{"compound": "TiHSeCl", "space_group": "R3m", "method": "r2SCAN+rVV10", "Bader partial charge averaged over Ti sites [e]": 1.73, "Bader partial charge averaged over H sites [e]": -0.47, "Bader partial charge averaged over Se sites [e]": -0.64, "Bader partial charge averaged over Cl sites [e]": -0.62}
{"compound": "Y4MgRuZn2", "space_group": "R-3m", "method": "r2SCAN meta-GGA", "R at λ = 450 nm [%]": 52, "R at λ = 550 nm [%]": 49, "R at λ = 633 nm [%]": 49, "R at λ = 650 nm [%]": 49}
{"compound": "TaAlSi", "space_group": "Fdd2", "method": "r2SCAN meta-GGA", "Bader partial charge averaged over Ta sites [e]": 0.20, "Bader partial charge averaged over Al sites [e]": 1.12, "Bader partial charge averaged over Si sites [e]": -1.33}
{"compound": "EuYbSi₄N₇", "space_group": "P6₃mc", "method": "r2SCAN meta-GGA", "DOS at the Fermi level [per eV per atom]": 0.65}
{"compound": "MgMn₄O₈", "space_group": "Pc", "method": "r2SCAN+U", "electron effective mass along [010] [m₀]": 1.1, "electron effective mass in a direction tilted 9 degrees from the c axis [m₀]": 1.2, "conduction-band effective mass 9° off the bc-plane normal [m₀]": 1.4}
{"compound": "NdFe₄B₄", "space_group": "P4₂/n", "method": "r2SCAN meta-GGA", "intraband plasma frequency [eV]": 1.15, "rms band velocity at the Fermi level [×10⁵ m/s]": 1.20, "ρ_0 × λ [×10⁻¹⁶ Ω m²]": 48.3, "ω_p,min [eV]": 1.09, "maximum Drude plasma frequency [eV]": 1.25, "best-axis ρλ [×10⁻¹⁶ Ω m²]": 44.2}
{"compound": "C₁₃H₂₁Cl₂FN₂Pd", "space_group": "P1̄", "method": "r2SCAN+rVV10", "main component V_zz of the EFG tensor at F [×10²¹ V/m²]": 7.57, "asymmetry parameter of the electric field gradient at F": 0.13}
{"compound": "C₁₄H₁₈Cl₂HgN₂", "space_group": "P4̄b2", "method": "r2SCAN+rVV10", "NN H–C separation [Å]": 1.08, "NN N–C separation [Å]": 1.34, "closest C–C contact distance [Å]": 1.39, "NN N–Hg separation [Å]": 2.28, "NN H–Cl separation [Å]": 2.59}
{"compound": "Sr₂NpPuO₆", "space_group": "P2₁/c", "method": "r2SCAN+U", "saturation magnetisation μ_0M_s [T]": 0.52}
{"compound": "scheelite-type LuPO₄", "method": "r2SCAN meta-GGA", "main component V_zz of the EFG tensor at Lu [×10²¹ V/m²]": -1.96, "asymmetry parameter of the electric field gradient at Lu": 0.00, "magnitude of the Lu quadrupole coupling constant [MHz]": 165, "highest Lu NQR frequency [MHz]": 35.4, "main component V_zz of the EFG tensor at P [×10²¹ V/m²]": 1.65, "asymmetry parameter of the electric field gradient at P": 0.00}
{"compound": "ordered K₀.₅Li₀.₅PuO₂", "space_group": "Cmcm", "method": "r2SCAN shifted to the HSE06 gap", "calculated energy difference ΔE (absorption onset minus band gap) [eV]": 0.00, "E_onset (direct absorption, α = 10/μm) [eV]": 2.37, "direct contribution to the absorption coefficient at 589 nm [per μm]": 0.00, "η_max of an ideal 0.5 μm thick solar cell (direct transitions only) [%]": 17.1}
{"compound": "trigonal Se", "space_group": "P3₁21", "observed": "refractive index = 2.5 (hexagonal, in the basal plane, absorption-edge study), refractive index = 3.58 (trigonal, along c, 300 K, from 9 to 23 um)", "method": "r2SCAN+rVV10 shifted to the HSE06 gap", "n_⊥c (λ = 589 nm)": 3.75, "refractive index for 589 nm light polarised parallel to the c-axis": 4.84}
{"compound": "La₅Fe₂Te₂", "space_group": "Cmce", "method": "r2SCAN+rVV10", "average volume per atom [A^3/atom]": 30.1}
{"compound": "Sr3Pd2Sn9", "space_group": "Immm", "method": "r2SCAN meta-GGA", "calculated VBM–CBM gap [eV]": 0.00}
{"compound": "Y₃CuAl₃Sn₂", "space_group": "P6̄2m", "method": "r2SCAN meta-GGA", "colour parameter L*": 79, "color coordinate a*": 1, "CIELAB b*": 2, "colour coordinate C* (CIELAB)": 2}
{"compound": "Y₂AlGe₂", "space_group": "Immm", "method": "r2SCAN meta-GGA", "remark": "metallic, and in good metals electrons carry most of the heat", "K/G": 1.51, "P-wave velocity V_P [km/s]": 5.41, "transverse sound velocity [km/s]": 3.21, "mean sound velocity v_m [km/s]": 3.55, "Debye temperature (Θ_D) [K]": 381, "minimum lattice thermal conductivity [W/mK]": 0.86}
{"compound": "quartz-type BPO₄", "observed": "refractive index = 1.642 (quartz type, at 589 nm, mean index); BPO4 (I-4): size of the birefringence = 0.0056 (at 589 nm); BPO4 (tetragonal I-4): electronic permittivity = 2.7 (single crystal, in the basal plane, 300 K, FTIR reflectivity)", "method": "r2SCAN shifted to the HSE06 gap", "zero-frequency electronic refractive index": 1.62, "electronic dielectric constant": 2.62, "n(589 nm)": 1.63, "long-wavelength birefringence": 0.009, "birefringence at a wavelength of 589 nm": 0.009, "Abbe value": 100}
{"compound": "CrTa₂Te₆", "space_group": "C2/m", "method": "r2SCAN+rVV10", "NN Cr–Te separation [Å]": 2.71, "NN Ta–Te separation [Å]": 2.71}
{"compound": "ordered Hf₀.₂₅Zr₀.₇₅Rh", "space_group": "P4/mmm", "method": "r2SCAN meta-GGA", "N(E_F) with SOC [per eV per atom]": 0.93, "cohesive energy E_c including the spin-orbit interaction [eV per atom]": 6.29}
{"compound": "Rb₂VF₆", "space_group": "Immm", "method": "r2SCAN+U", "Curie transition temperature [K]": 0.24, "magnetic transition temperature from mean-field theory (MFT) [K]": 0.32, "Curie–Weiss temperature [K]": 0.32, "spin wave (SW) bandwidth W_SW [meV]": 0.38, "magnon stiffness [meV Å²]": 0.85, "exchange stiffness constant A_ex [pJ/m]": 0.00}
{"compound": "La₂CoAu", "space_group": "Amm2", "method": "r2SCAN meta-GGA", "N(E_F) with SOC [per eV per atom]": 0.64}
{"compound": "ScPt₅P", "space_group": "P4/mmm", "method": "r2SCAN meta-GGA", "ΔE_f [eV per atom]": -0.92}
{"compound": "La₅In₂Sn", "space_group": "I4/mcm", "method": "r2SCAN meta-GGA", "N(E_F) with SOC [per eV per atom]": 0.76}
{"compound": "LaSc₃", "space_group": "P6̄m2", "method": "r2SCAN meta-GGA", "ΔE_f [eV per atom]": 0.09}
{"compound": "Li2RaMg(PO4)2", "space_group": "P-3", "method": "r2SCAN meta-GGA", "NN P–O separation [Å]": 1.52, "NN Li–O separation [Å]": 1.91, "NN Mg–O separation [Å]": 2.08, "NN Ra–O separation [Å]": 2.95}
{"compound": "C6H12FeN8O8", "space_group": "P-1", "method": "r2SCAN+rVV10 shifted to the HSE06 gap", "E_onset (direct absorption, α = 1/μm) [eV]": 2.90, "calculated energy difference ΔE (absorption onset minus band gap) [eV]": 0.01, "E_onset (direct absorption, α = 10/μm) [eV]": 2.92, "direct contribution to the absorption coefficient at 589 nm [per μm]": 0.00, "η_max of an ideal 0.5 μm thick solar cell (direct transitions only) [%]": 5.8}
{"compound": "Ho₂Co₃Ga₉", "space_group": "Cmcm", "method": "r2SCAN meta-GGA", "(ρλ)_max (worst transport axis) [×10⁻¹⁶ Ω m²]": 39.8}
{"compound": "Cs₂Be₂O₃", "space_group": "P2₁/c", "method": "r2SCAN meta-GGA", "E above hull [meV/atom]": 25, "cohesive energy (E_coh) [eV per atom]": 4.75, "ρ [g/cm^3]": 3.83}
{"compound": "distorted perovskite CaHfS₃", "method": "r2SCAN meta-GGA", "average Bader volume of Ca [Å3]": 13.5, "average Bader volume of Hf [Å3]": 12.2, "average Bader volume of S [Å3]": 27.9}
{"compound": "Pd₇P₃", "space_group": "R3̄", "method": "r2SCAN meta-GGA", "ΔE_f [eV per atom]": -0.50}
{"compound": "Sr₂MnSbO₆", "space_group": "I4/m", "method": "r2SCAN+U", "unsigned on-site spin magnetic moment (Mn, w/ SOC) [Bohr magnetons]": 3.34, "total spin magnetic moment with spin-orbit coupling [μB per formula unit]": 4.00}
{"compound": "C₇H₁₃NO₈", "space_group": "P2₁", "method": "r2SCAN+rVV10", "hole effective mass along a direction 9° from [101̄] [m₀]": 4.1, "b-axis hole effective mass [m₀]": 9.4, "hole effective mass at 22 degrees from the direction perpendicular to the bc plane [m₀]": 9.8}